Benchmark for K2OsNCl5 (Pnma)

Volume: calculated: r2SCAN meta-GGA 24.96 Å³/atom; r2SCAN+rVV10 23.74 Å³/atom | expt.: 24.82 Å³/atom (diffraction); 24.83 Å³/atom (diffraction)